Computed values

Formula & Symmetry & Case & Functional & Remark & Result & measured \\
\hline
LiNbO3-type TiMnO₃ & - & under 7.5 GPa pressure & DFT (PBEsol) & - & maximum local spin moment 3.976 Bohr magnetons & TiMnO3 (R3c) at ambient pressure: ordered moment 3.9 μB (for Mn, at 2 K, by neutron diffraction) \\
C₁₄H₁₄N₄O₆ & P1̄, No. 2 & under 2 GPa pressure & DFT-LDA & - & electron effective mass m* 3.45 m_e & - \\
C₈H₁₂N₄ & P1̄, No. 2 & under 2 GPa pressure & rVV10 & without LO-TO splitting & highest optical phonon frequency at Γ 3103 cm^-1 & - \\
intermetallic NpAlGa & P6/mmm, No. 191 & 20% unlike-species pairs, P6/mmm ordering & DFT-LDA & - & theoretical band gap 0.00 eV & - \\
intermetallic CoNiAl₂ & Fm3̄m, No. 225 & at the lattice parameters of NiAgAl₂ & AM05 & - & magnetic moment per atom 0.14 μB per atom & - \\
Bi₁₂ZrO₂₀ sillenite & - & - & MS1 & doubtful: it includes the strain energy of another functional's geometry & E_form -1.35 eV atom⁻¹ & - \\
LuZn₂SbO₆ & R3, No. 146 & - & MACE-MPA-0 (machine-learned potential) & - & lowest optical-branch frequency at the BZ center (negative for an imaginary mode) 48.61 cm^-1 & - \\
intermetallic YCrPt₆ & P4/mmm, No. 123 & - & PET-OMat-S (machine-learned potential) & without LO-TO splitting & highest optical phonon frequency at Γ 216 cm^-1 & - \\
PtRu & R-3m & - & DFT-LDA & - & elastic stiffness coefficient c13 202.5 GPa; elastic stiffness coefficient c33 630.0 GPa; elastic stiffness coefficient c44 173.3 GPa; Poisson's ratio (Voigt–Reuss–Hill average) 0.291; longitudinal wave velocity of the polycrystalline aggregate 5.643 km s⁻¹; speed of sound (shear waves, polycrystal) 3.062 km s⁻¹ & - \\
cesium barium cadmium sulfide Cs₂BaCd₂S₄ & C2/m, No. 12 & - & SevenNet-0 (machine-learned potential) & - & atomic volume 33.1 A^3/atom & - \\
YBiO2Se & Cmcm & +1.2% biaxial strain in the (100) plane & M06-SX & - & theoretical minimum direct energy gap 2.971 eV & - \\
plutonium hexaboride & P4/mmm, No. 123 & - & HSE06 hybrid DFT & - & N(E) within ~0.4 eV of EF 0.156 states/eV per atom; maximum local spin moment 5.201 Bohr magnetons & - \\
MgCd4O5 & I4/m & +2% uniaxial strain along [100] & r2SCAN meta-GGA & - & ΔE vs. the undeformed cell 2.083 meV/atom; uniaxial normal stress (compression negative) 2.723 GPa & - \\
AgIn₂AsS₂ & I4̄m2, No. 119 & - & HSE06 hybrid DFT & - & theoretical minimum direct energy gap 0.807 eV; hole effective mass mh* harmonically averaged over directions 0.225 m_e & - \\
Hf3Zr3CoBi2 & P-62m & +1% biaxial strain in the (0001) plane & MGGAC & - & theoretical band gap 0.00 eV & - \\
copper hafnium oxide CuHfO₃ & R3̄, No. 148 & - & MACE-MPA-0 (machine-learned potential) & - & elastic stiffness coefficient c11 198.6 GPa; elastic stiffness coefficient c12 200.6 GPa; elastic stiffness coefficient c13 96.15 GPa; elastic stiffness coefficient c33 203.2 GPa; elastic stiffness coefficient c44 -71.99 GPa & - \\
intermetallic LaAu₂Hg₂ & I4/mmm, No. 139 & - & AM05 & - & theoretical band gap 0.00 eV & - \\
intermetallic Ta₈Ni & I4/mmm, No. 139 & - & SOGGA & - & N(E) within ~0.2 eV of EF 0.872 states/eV per atom & - \\
Si4Se5S & C2/m & - & DFT (PBEsol) & - & a-axis length 15.67 Å; b-axis length 3.505 Å; unit-cell parameter c 7.414 Å; mass density 4.497 g/cc; mean distance to the closest neighbouring atom 2.462 Å; lattice angle β of the conventional cell 102.1 degrees & - \\
GeSc₂Te₄ & I4̄m2, No. 119 & - & DFT (PBEsol) & - & atomic volume 27.9 A^3/atom & - \\
potassium indium bismuth iodide K₂InBiI₆ & R3, No. 146 & - & MACE-MPA-0 (machine-learned potential) & without LO-TO splitting & highest optical phonon frequency at Γ 102 cm^-1 & - \\
Ta4NbGa3 & I4/mmm & - & SG4 & doubtful & extinction coefficient k at 589 nm 3.512 & - \\
Ti3MoPd2 & P-3m1 & - & MACE-MPA-0 (machine-learned potential) & - & E_form -0.43 eV atom⁻¹ & - \\
tricesium hexafluoroscandate & Fm3̄m, No. 225 & at the lattice parameters of Cs₃TbF₆ & HSE06 hybrid DFT & - & theoretical band gap 7.97 eV & - \\
intermetallic AlW₃ & Immm, No. 71 & - & DFT-LDA & - & N(E) within ~0.2 eV of EF 0.637 states/eV per atom; average Fermi velocity 4.242 10⁵ m/s & - \\
LaCoAl4 & Cmcm & - & r2SCAN meta-GGA & - & mass density 4.630 g/cc; mean distance to the closest neighbouring atom 2.582 Å; a-axis length 4.132 Å; b-axis length 16.04 Å; unit-cell parameter c 6.618 Å; first-shell ⟨d⟩ at the Al site 2.849 Å & LaCoAl4 (orthorhombic, Pmma): density 4.61 g/cm³ \\
AgCuIn₂Se₂Te₂ & C2, No. 5 & - & DFT-LDA & - & E_form -0.23 eV atom⁻¹ & - \\
cesium gold selenide CsAuSe₂ & P4/mbm, No. 127 & under 2 GPa pressure & HSE06 hybrid DFT & - & a-axis length 8.118 Å; unit-cell parameter c 3.719 Å; mass density 6.609 g/cc; mean distance to the closest neighbouring atom 2.764 Å; distance from gold to the closest atom in its first coordination shell 2.472 Å; maximum first-shell bond length around gold 2.472 Å & - \\
HfSnSeTe₃ & Pm, No. 6 & - & r2SCAN meta-GGA & doubtful: it includes the strain energy of another functional's geometry & E_form -0.65 eV atom⁻¹ & - \\
CsRbBr₂Cl₄ & R3̄m, No. 166 & - & DFT-LDA & - & electron effective mass m* 0.87 m_e & - \\
Hg₃ZnS₂Se₂ & Cmm2, No. 35 & uniaxial strain ε = -1% along [100] & Stillinger-Weber (force field) & - & atomic volume 25.1 A^3/atom & - \\
intermetallic Co₆NiTa₂V₂ & P3m1, No. 156 & biaxial ε∥ = -3%, (0001) plane & DFT (PBEsol) & - & theoretical band gap 0.00 eV & - \\